First-principles data

TM predicts that Pd substituting for Ge (next to 3 Co and 6 Ti) in TiCoGe in P31m (1 in 9) has an average DOS within approximately ±0.4 eV of the Fermi level of 0.621 states/eV per atom, a spin polarisation of the electronic states near the Fermi level of 11.52 %, a net spin magnetic moment per cell of 7.433 μB and a max. atomic spin moment ms of 1.225 μB.

r²SCAN-L gives HfTi3Al2C2 (hafnium titanium aluminum carbide) in P3m1, no. 156 an average DOS within approximately ±0.4 eV of the Fermi level of 0.383 states/eV per atom.

SOGGA gives substitutional Bi on the In site (Bi(In)) (site 4 of 5) in Ga2In5Se2Te5 in Cm, no. 8 (site fraction 1/15) (remark: doubtful: it includes the strain energy of another functional's geometry) a substitution energy E_sub of 0.31 eV.

r²SCAN+rVV10 predicts that a neutral Ag vacancy (site 3 of 3) in Ca2Ag4ZnAl3 in P-4m2 (30-atom cell) has an average DOS within approximately ±0.4 eV of the Fermi level of 0.455 states/eV per atom.

DFT-HSE06 predicts that substitutional Sb on the As site (Sb(As)) in AsP3 in R3, no. 146 (site fraction 1/18) has a calculated largest Eg near the Fermi energy of 1.708 eV and a calculated E_LUMO − E_HOMO of 1.708 eV.

DFT-r2SCAN predicts that Mg2Pb3S4Se in R-3m has a calculated lowest direct bandgap of 1.447 eV.

DFT-HSE06 predicts that a (110) film of Ti-V compound TiV2 (thickness ≈ 9 Å, Hf substituted for the outermost Ti) has an average DOS within approximately ±0.2 eV of the Fermi level of 0.985 states/eV per atom.

BEEF-vdW gives the Ba-Ir compound BaIr in Pnma, no. 62 a calculated band-gap energy of 0.00 eV.

DFT-r2SCAN predicts that a (11-20) slab of PbSnTe2 (lead tin telluride) in R3m, no. 160 (8.8 Å slab) has a surface energy of 0.28 J m-2.

HISS gives the Cs-Rb-Mg-Sn compound CsRbMgSn in Amm2, no. 38 a calculated largest Eg near the Fermi energy of 0.602 eV and a calculated E_LUMO − E_HOMO of 0.602 eV.

DFT-HSE06 gives Sb4Sc5Te in I4/m, no. 87 a calculated band-gap energy of 0.00 eV.

DFT-r2SCAN predicts that La2AgCu in Pmn21 has a volume of 26.8 Å³ per atom.

DFT-r2SCAN predicts that a neutral vacant Br site (Va(Br)) in Br2CaClIn in Cmcm, no. 63 (supercell size: 30 atoms) has a net spin magnetic moment per cell of 1 μB and a max. atomic spin moment ms of 0.140 μB.

DFT-HSE06 predicts that the (010) surface of CoNi2Se4 in C2/m (7.2 Å film) has a calculated band-gap energy of 0.00 eV.

DFT-HSE06 gives a neutral Mo vacancy (site 3 of 3) in Mo7Ag in P4/mmm (32-atom cell, Mo-rich) (remark: doubtful: it includes the strain energy of another functional's geometry) a formation energy of 3.41 eV.

rVV10 gives substitutional Br on the S site (Br(S)) (site 2 of 2) in BS3Tl3 in P2_1/m, no. 11 (site fraction 1/12) a cell length a of 5.388 Å, a unit cell dimension b of 9.918 Å, a unit-cell edge length c of 6.836 Å, an average distance from the dopant site to its nearest neighbor of 2.118 Å and a ΔV/V (per-atom volumes) of 0.419 %.

DFT-HSE06 predicts that the (010) surface of La3In2Ga2 in C2/m (8.3 Å film) has a calculated band-gap energy of 0.00 eV.

MACE-MPA-0 (machine-learned potential) gives beta-N4Si3 a volume of 10.6 Å³ per atom. When it is measured, the volume is 10.42 Å³/atom (diffraction).

DFT-HSE06 gives AsCa2MgSb in Cmc2_1, no. 36 a calculated lowest direct bandgap of 1.789 eV.

DFT-PBEsol gives Mg7AuC12 (magnesium gold carbide) in P1, no. 1 (intermediate pair) (remark: doubtful: the cell isn't fully relaxed) a pair interaction energy (negative = attractive) of -0.560 eV.

DFT-r2SCAN predicts that a neutral Mg-on-Co antisite in Mg2CoH5 in P4/nmm (32-atom cell) has a mean outward NN displacement Δr around the defect of 0.231 Å and a maximum atomic displacement in the host lattice of 0.415 Å.

DFT-r2SCAN gives substitutional Pt on the Ni site (Pt(Ni)) (4-fold site) in Y-Ir-Ni-Ga compound Y2IrNi3Ga4 in C222, no. 21 (site fraction 1/9) an average DOS within approximately ±0.4 eV of the Fermi level of 0.565 states/eV per atom.

DFT-PBEsol gives a neutral vacant Rb site (Va(Rb)) in Rb2CrH5 (rubidium chromium hydride) in P4/mmm, no. 123 (supercell size: 32 atoms) (remark: not the ground state) a net spin magnetic moment per cell of 11 μB and a max. atomic spin moment ms of 2.111 μB.

PET-OMat-S+D3(BJ) (machine-learned potential) predicts that a (100) slab of Ag2BaS2Se2Sn in C2, no. 5 (4.1 Å slab) has a surface energy of 0.43 J m-2.